First-principles data

crystal & symmetry & experimental value & theory & result \\
\hline
Ag3ScAl2O6 & C2/m & - & MACE-MPA-0+D3(BJ) (machine-learned potential) & Voigt–Reuss–Hill shear modulus 62.94 GPa; isotropic Young's modulus in the Voigt–Reuss–Hill (VRH) scheme 165.8 GPa; maximum zone-centre phonon frequency ω$_{max}$ of the modelled cell 652.7 cm⁻¹; enthalpy of mixing ΔH$_{mix}$ from the R$\bar{3}$m end members AgAlO$_2$ and AgScO$_2$ 22.75 meV/atom; Hill-averaged Poisson ratio 0.317; longitudinal wave speed c$_L$ in a polycrystal 6.287 km/s \\
FeCo$_3$ & P$\bar{3}$m1 & - & MEAM (force field) & Voigt–Reuss–Hill shear modulus 75.80 GPa; isotropic Young's modulus in the Voigt–Reuss–Hill (VRH) scheme 201.4 GPa; elastic stiffness coefficient c$_{11}$ 302.7 GPa; elastic stiffness coefficient c$_{12}$ 148.7 GPa; elastic stiffness coefficient c$_{13}$ 128.7 GPa; elastic stiffness coefficient c$_{33}$ 341.7 GPa \\
ordered FeGe$_{0.5}$Si$_{0.5}$ & P4/mmm & - & PET-OMat-S (machine-learned potential) & Voigt–Reuss–Hill shear modulus 85.52 GPa; isotropic Young's modulus in the Voigt–Reuss–Hill (VRH) scheme 225.4 GPa; elastic stiffness coefficient c$_{11}$ 372.9 GPa; elastic stiffness coefficient c$_{12}$ 125.0 GPa; elastic stiffness coefficient c$_{13}$ 129.7 GPa; elastic stiffness coefficient c$_{33}$ 340.6 GPa \\
ordered Ag$_2$ZnSn$_{0.5}$Si$_{0.5}$O$_4$ & P1 & - & SevenNet-0 (machine-learned potential) & Voigt–Reuss–Hill shear modulus 17.44 GPa; isotropic Young's modulus in the Voigt–Reuss–Hill (VRH) scheme 48.84 GPa; maximum zone-centre phonon frequency ω$_{max}$ of the modelled cell 845.4 cm⁻¹; enthalpy of mixing ΔH$_{mix}$ from the Pc end members Ag$_2$ZnSiO$_4$ and Ag$_2$ZnSnO$_4$ 6.409 meV/atom; Hill-averaged Poisson ratio 0.400; longitudinal wave speed c$_L$ in a polycrystal 4.185 km/s \\
MgAl$_2$Se$_4$ & I$\bar{4}$2m & - & PET-OMat-S+D3(BJ) (machine-learned potential) & Voigt–Reuss–Hill shear modulus 18.19 GPa; isotropic Young's modulus in the Voigt–Reuss–Hill (VRH) scheme 47.60 GPa; elastic stiffness coefficient c$_{11}$ 60.95 GPa; elastic stiffness coefficient c$_{12}$ 48.68 GPa; elastic stiffness coefficient c$_{13}$ 26.67 GPa; elastic stiffness coefficient c$_{33}$ 54.24 GPa \\
Ta$_3$W$_5$ & R32 & - & PET-OMAD-S (machine-learned potential) & Voigt–Reuss–Hill shear modulus 106.0 GPa; isotropic Young's modulus in the Voigt–Reuss–Hill (VRH) scheme 279.6 GPa; maximum zone-centre phonon frequency ω$_{max}$ of the modelled cell 245.8 cm⁻¹; alloy formation energy referenced to the Pm$\bar{3}$n phases of tungsten and tantalum -51.44 meV/atom; Hill-averaged Poisson ratio 0.319; longitudinal wave speed c$_L$ in a polycrystal 4.676 km/s \\
RbScHgF$_6$ & P312 & - & SevenNet-0 (machine-learned potential) & Voigt–Reuss–Hill shear modulus 9.04 GPa; isotropic Young's modulus in the Voigt–Reuss–Hill (VRH) scheme 24.07 GPa; elastic stiffness coefficient c$_{11}$ 49.46 GPa; elastic stiffness coefficient c$_{12}$ 32.42 GPa; elastic stiffness coefficient c$_{13}$ 12.32 GPa; elastic stiffness coefficient c$_{33}$ 24.88 GPa \\
AgSnSiAs$_3$ & P1 & - & r²SCAN & Voigt–Reuss–Hill shear modulus 27.77 GPa; isotropic Young's modulus in the Voigt–Reuss–Hill (VRH) scheme 72.68 GPa; maximum zone-centre phonon frequency ω$_{max}$ of the modelled cell 405.4 cm⁻¹; enthalpy of mixing ΔH$_{mix}$ from the Cc end members AgSn$_2$As$_3$ and AgSi$_2$As$_3$ 0.523 meV/atom; Hill-averaged Poisson ratio 0.309; longitudinal wave speed c$_L$ in a polycrystal 4.337 km/s \\
Sr2Bi2O2S3 & C2/m & - & MACE-MPA-0 (machine-learned potential) & Voigt–Reuss–Hill shear modulus 15.24 GPa; isotropic Young's modulus in the Voigt–Reuss–Hill (VRH) scheme 40.04 GPa; maximum zone-centre phonon frequency ω$_{max}$ of the modelled cell 576.8 cm⁻¹; Hill-averaged Poisson ratio 0.314; longitudinal wave speed c$_L$ in a polycrystal 3.159 km/s; transverse elastic wave velocity in the polycrystal 1.645 km/s \\
Fe$_2$Pt$_2$Ni$_3$ & C2/m & - & EAM (force field) & Voigt–Reuss–Hill shear modulus 46.38 GPa; isotropic Young's modulus in the Voigt–Reuss–Hill (VRH) scheme 128.8 GPa; Hill-averaged Poisson ratio 0.388; longitudinal wave speed c$_L$ in a polycrystal 4.303 km/s; transverse elastic wave velocity in the polycrystal 1.839 km/s; θ$_D$ from elastic constants 272.4 K \\
InGaAlB$_2$Sb$_5$ & Cm & - & PET-MAD-S 1.6 (machine-learned potential) & Voigt–Reuss–Hill shear modulus 38.44 GPa; isotropic Young's modulus in the Voigt–Reuss–Hill (VRH) scheme 95.83 GPa; maximum zone-centre phonon frequency ω$_{max}$ of the modelled cell 524.5 cm⁻¹; enthalpy of mixing ΔH$_{mix}$ from the Cm end members InGaAl$_3$Sb$_5$ and InGaB$_3$Sb$_5$ 48.24 meV/atom; Hill-averaged Poisson ratio 0.247; empirically predicted hardness H$_V$ 5.804 GPa \\
Sr$_4$Te$_3$ & R$\bar{3}$m & - & PET-OMat-S (machine-learned potential) & Voigt–Reuss–Hill shear modulus 11.52 GPa; isotropic Young's modulus in the Voigt–Reuss–Hill (VRH) scheme 29.65 GPa; elastic stiffness coefficient c$_{11}$ 39.33 GPa; elastic stiffness coefficient c$_{12}$ 14.59 GPa; elastic stiffness coefficient c$_{13}$ 15.87 GPa; elastic stiffness coefficient c$_{33}$ 36.97 GPa \\
CsRbH2Br3Cl & C2 & - & r²SCAN & Voigt–Reuss–Hill shear modulus 5.13 GPa; isotropic Young's modulus in the Voigt–Reuss–Hill (VRH) scheme 13.46 GPa; enthalpy of mixing ΔH$_{mix}$ from the I422 end members CsRbH$_2$Cl$_4$ and CsRbH$_2$Br$_4$ -1.409 meV/atom; Hill-averaged Poisson ratio 0.311; longitudinal wave speed c$_L$ in a polycrystal 2.414 km/s; transverse elastic wave velocity in the polycrystal 1.265 km/s \\
Mn$_3$Fe$_4$ & I4mm & - & SevenNet-l3i5 (machine-learned potential) & Voigt–Reuss–Hill shear modulus 88.50 GPa; isotropic Young's modulus in the Voigt–Reuss–Hill (VRH) scheme 243.1 GPa; elastic stiffness coefficient c$_{11}$ 485.1 GPa; elastic stiffness coefficient c$_{12}$ 168.5 GPa; elastic stiffness coefficient c$_{13}$ 289.2 GPa; elastic stiffness coefficient c$_{33}$ 435.5 GPa \\
Ti4CrWGa4 & P4/m & - & MACE-MPA-0 (machine-learned potential) & Voigt–Reuss–Hill shear modulus 76.32 GPa; isotropic Young's modulus in the Voigt–Reuss–Hill (VRH) scheme 193.2 GPa; maximum zone-centre phonon frequency ω$_{max}$ of the modelled cell 276.3 cm⁻¹; enthalpy of mixing ΔH$_{mix}$ from the P4/mbm end members Ti$_2$CrGa$_2$ and Ti$_2$WGa$_2$ -31.90 meV/atom; Hill-averaged Poisson ratio 0.266; longitudinal wave speed c$_L$ in a polycrystal 5.685 km/s \\
hexagonal lutetium oxide & - & Lu2O3 (Ia-3): Young's modulus = 200 GPa (ceramic); Lu2O3 (Mn2O3 type, Ia-3): shear modulus = 69.31 GPa (polycrystal, 293 K, 96% dense, resonance) & r²SCAN & Voigt–Reuss–Hill shear modulus 49.45 GPa; isotropic Young's modulus in the Voigt–Reuss–Hill (VRH) scheme 135.0 GPa; elastic stiffness coefficient c$_{11}$ 280.6 GPa; elastic stiffness coefficient c$_{12}$ 160.4 GPa; elastic stiffness coefficient c$_{13}$ 112.0 GPa; elastic stiffness coefficient c$_{33}$ 204.1 GPa \\
Ag3AsO4 & R3c & - & r²SCAN & Voigt–Reuss–Hill shear modulus 12.09 GPa; isotropic Young's modulus in the Voigt–Reuss–Hill (VRH) scheme 34.50 GPa; elastic stiffness coefficient c$_{11}$ 90.00 GPa; elastic stiffness coefficient c$_{12}$ 66.38 GPa; elastic stiffness coefficient c$_{13}$ 75.37 GPa; elastic stiffness coefficient c$_{33}$ 93.81 GPa \\
CuIn$_2$Sb$_2$ & P2$_1$/c & - & PET-OMAD-S (machine-learned potential) & Voigt–Reuss–Hill shear modulus 17.51 GPa; isotropic Young's modulus in the Voigt–Reuss–Hill (VRH) scheme 47.37 GPa; Hill-averaged Poisson ratio 0.353; longitudinal wave speed c$_L$ in a polycrystal 3.183 km/s; transverse elastic wave velocity in the polycrystal 1.518 km/s; θ$_D$ from elastic constants 177.6 K \\
TiRhP & F$\bar{4}$3m & - & r²SCAN & Voigt–Reuss–Hill shear modulus 65.70 GPa; isotropic Young's modulus in the Voigt–Reuss–Hill (VRH) scheme 176.2 GPa; elastic stiffness coefficient c$_{11}$ 241.4 GPa; elastic stiffness coefficient c$_{12}$ 156.4 GPa; elastic stiffness coefficient c$_{44}$ 87.94 GPa; Hill-averaged Poisson ratio 0.341 \\
Hf$_4$Zr$_2$TiN$_7$ & R3m & - & PET-OMat-S (machine-learned potential) & Voigt–Reuss–Hill shear modulus 142.3 GPa; isotropic Young's modulus in the Voigt–Reuss–Hill (VRH) scheme 357.5 GPa; elastic stiffness coefficient c$_{11}$ 425.0 GPa; elastic stiffness coefficient c$_{12}$ 146.4 GPa; elastic stiffness coefficient c$_{13}$ 165.2 GPa; elastic stiffness coefficient c$_{33}$ 395.2 GPa \\
TiV & P4/nmm & - & MACE-MPA-0 (machine-learned potential) & Voigt–Reuss–Hill shear modulus 16.59 GPa; isotropic Young's modulus in the Voigt–Reuss–Hill (VRH) scheme 47.28 GPa; elastic stiffness coefficient c$_{11}$ 150.5 GPa; elastic stiffness coefficient c$_{12}$ 68.96 GPa; elastic stiffness coefficient c$_{13}$ 80.92 GPa; elastic stiffness coefficient c$_{33}$ 191.7 GPa \\
rock-salt scandium nitride & Fm$\bar{3}$m & - & r²SCAN & Voigt–Reuss–Hill shear modulus 168.4 GPa; isotropic Young's modulus in the Voigt–Reuss–Hill (VRH) scheme 400.0 GPa; elastic stiffness coefficient c$_{11}$ 419.0 GPa; elastic stiffness coefficient c$_{12}$ 110.4 GPa; elastic stiffness coefficient c$_{44}$ 178.6 GPa; Hill-averaged Poisson ratio 0.187 \\
lutetium pyrosilicate & C2/m & Young's modulus = 198 GPa (beta (type C), ceramic, 300 K, nanoindentation) & GGA-PBEsol & Voigt–Reuss–Hill shear modulus 65.49 GPa; isotropic Young's modulus in the Voigt–Reuss–Hill (VRH) scheme 172.0 GPa; Hill-averaged Poisson ratio 0.313; longitudinal wave speed c$_L$ in a polycrystal 6.221 km/s; transverse elastic wave velocity in the polycrystal 3.243 km/s; θ$_D$ from elastic constants 464.8 K \\
HfZrAg & I4mm & - & MACE-MPA-0 (machine-learned potential) & Voigt–Reuss–Hill shear modulus 40.68 GPa; isotropic Young's modulus in the Voigt–Reuss–Hill (VRH) scheme 108.2 GPa; elastic stiffness coefficient c$_{11}$ 174.6 GPa; elastic stiffness coefficient c$_{12}$ 55.54 GPa; elastic stiffness coefficient c$_{13}$ 95.02 GPa; elastic stiffness coefficient c$_{33}$ 115.6 GPa \\
ordered CdS$_{0.2}$Te$_{0.3}$Se$_{0.5}$ & Pm & - & Stillinger-Weber (force field) & Voigt–Reuss–Hill shear modulus 27.88 GPa; isotropic Young's modulus in the Voigt–Reuss–Hill (VRH) scheme 70.70 GPa; maximum zone-centre phonon frequency ω$_{max}$ of the modelled cell 348.8 cm⁻¹; enthalpy of mixing ΔH$_{mix}$ from the Cm end members Cd$_5$STe$_4$ and Cd$_5$SSe$_4$ 9.257 meV/atom; Hill-averaged Poisson ratio 0.268; longitudinal wave speed c$_L$ in a polycrystal 3.943 km/s \\
Zr$_2$Nb$_3$MoN$_6$ & Amm2 & - & PET-OMAD-S (machine-learned potential) & Voigt–Reuss–Hill shear modulus 146.4 GPa; isotropic Young's modulus in the Voigt–Reuss–Hill (VRH) scheme 373.2 GPa; maximum zone-centre phonon frequency ω$_{max}$ of the modelled cell 642.1 cm⁻¹; Hill-averaged Poisson ratio 0.275; longitudinal wave speed c$_L$ in a polycrystal 7.549 km/s; transverse elastic wave velocity in the polycrystal 4.208 km/s \\
Ni$_3$Ag$_6$Sb$_2$ & C2/m & - & PET-OMat-S (machine-learned potential) & Voigt–Reuss–Hill shear modulus 17.16 GPa; isotropic Young's modulus in the Voigt–Reuss–Hill (VRH) scheme 48.54 GPa; maximum zone-centre phonon frequency ω$_{max}$ of the modelled cell 175.3 cm⁻¹; Hill-averaged Poisson ratio 0.414; longitudinal wave speed c$_L$ in a polycrystal 3.504 km/s; transverse elastic wave velocity in the polycrystal 1.339 km/s \\
ordered GaTe$_{0.5}$S$_{2.5}$ & P1 & - & r²SCAN & Voigt–Reuss–Hill shear modulus 11.11 GPa; isotropic Young's modulus in the Voigt–Reuss–Hill (VRH) scheme 28.48 GPa; Hill-averaged Poisson ratio 0.282; longitudinal wave speed c$_L$ in a polycrystal 3.297 km/s \\
Au5In5Sn2Bi3 & R3m & - & PET-OMAD-S (machine-learned potential) & Voigt–Reuss–Hill shear modulus 9.12 GPa; isotropic Young's modulus in the Voigt–Reuss–Hill (VRH) scheme 26.14 GPa; elastic stiffness coefficient c$_{11}$ 75.54 GPa; elastic stiffness coefficient c$_{12}$ 58.40 GPa; elastic stiffness coefficient c$_{13}$ 59.16 GPa; elastic stiffness coefficient c$_{33}$ 78.52 GPa \\
W2Mo2Co & Cm & - & PET-OMat-S (machine-learned potential) & Voigt–Reuss–Hill shear modulus 84.73 GPa; isotropic Young's modulus in the Voigt–Reuss–Hill (VRH) scheme 227.1 GPa; Hill-averaged Poisson ratio 0.340; longitudinal wave speed c$_L$ in a polycrystal 5.071 km/s; transverse elastic wave velocity in the polycrystal 2.495 km/s; θ$_D$ from elastic constants 337.5 K \\
ordered Ta$_{1.5}$Nb$_{0.5}$Ga & Amm2 & - & PET-OMAD-S (machine-learned potential) & Voigt–Reuss–Hill shear modulus 61.31 GPa; isotropic Young's modulus in the Voigt–Reuss–Hill (VRH) scheme 164.2 GPa; maximum zone-centre phonon frequency ω$_{max}$ of the modelled cell 219.1 cm⁻¹; enthalpy of mixing ΔH$_{mix}$ from the I4/mmm end members Nb$_2$Ga and Ta$_2$Ga -3.256 meV/atom; Hill-averaged Poisson ratio 0.339; longitudinal wave speed c$_L$ in a polycrystal 4.448 km/s \\
NiCuAl & I4mm & - & MACE-MPA-0 (machine-learned potential) & Voigt–Reuss–Hill shear modulus 37.66 GPa; isotropic Young's modulus in the Voigt–Reuss–Hill (VRH) scheme 104.0 GPa; elastic stiffness coefficient c$_{11}$ 149.3 GPa; elastic stiffness coefficient c$_{12}$ 147.2 GPa; elastic stiffness coefficient c$_{13}$ 129.0 GPa; elastic stiffness coefficient c$_{33}$ 203.2 GPa \\